Compound, Symmetry, System, Functional, Remark, Result, experiment
RbK4AuP2, R-3m, -, DFT-r2SCAN, -, softest optical mode frequency at q = 0 (negative if unstable) 45.14 cm⁻¹; mean electronic dielectric constant ε∞ 5.357; static refractive index n(0) averaged over directions 2.314, -
HgSn3Te3Se, Amm2, -, DFT-r2SCAN, -, formation energy from the elements -0.2 eV/atom, -
Hf3Te2, I4/mmm, +1.5% biaxial strain in the (001) plane, HSE06+D3(BJ), without LO-TO splitting, highest Γ-point phonon frequency 183 cm⁻¹, -
Cd2Ge, Fm-3m, -, DFT-PBEsol, -, bulk modulus 56 GPa, -
LaHgHfAs3, P21/m, -, DFT-HSE06, -, formation energy from the elements -0.9 eV/atom, -
Mg2In, Immm, -, DFT-r2SCAN, -, computed Eg 0.0 eV, "Mg2In (P-62m): band gap = 0 eV (a metal, no gap)"
ZrS2, R-3m, on the lattice of ZrSe2, r2SCAN+rVV10, -, softest optical mode frequency at q = 0 (negative if unstable) 144.8 cm⁻¹, -
4H-silver, -, +1.2% uniaxial strain along [11-20], EAM (force field), -, volume per atom 17 A^3/atom, unstrained Ag (P63/mmc): volume = 18.04 Å³/atom (diffraction)
TaNb2AsBi2, Imm2, -, DFT-r2SCAN, -, D_calc 11.21 g/cm3; mean NN distance 2.761 angstrom; a 3.666 angstrom; cell length b 3.667 angstrom; c-axis lattice parameter 37.88 angstrom; mean bond length between the Bi site and its 6 nearest neighbours 2.847 angstrom, -
RhNiP, F-43m, -, PET-OMat-S (machine-learned potential), -, bulk modulus 207 GPa, -
BaCaN4, C2, -, DFT-HSE06, -, volume per atom 16 A^3/atom, -
Ca2GaSi, Amm2, -, DFT-r2SCAN, -, ρ(300 K) 36 uOhm cm, -
ScPt2Ni, P4/mmm, -, DFT-HSE06, -, formation energy from the elements -1.1 eV/atom, -
Pd2Cl5F3, Cm, "-3.6% biaxial strain in the (001) plane, other dimensions held", DFT-r2SCAN, -, softest optical mode frequency at q = 0 (negative if unstable) 57.00 cm⁻¹, -
Sc2SiGeO7, Cm, "-2.25% biaxial strain in the (001) plane, other dimensions held", DFT-r2SCAN, -, energy relative to the unstrained structure 13.01 meV/atom; average in-plane stress (σxx + σyy)/2 (tensile > 0) -7.912 GPa, -
sodalite-type Sr4Al6O12Te, -, -, DFT-PBEsol, -, volume per atom 18 A^3/atom, -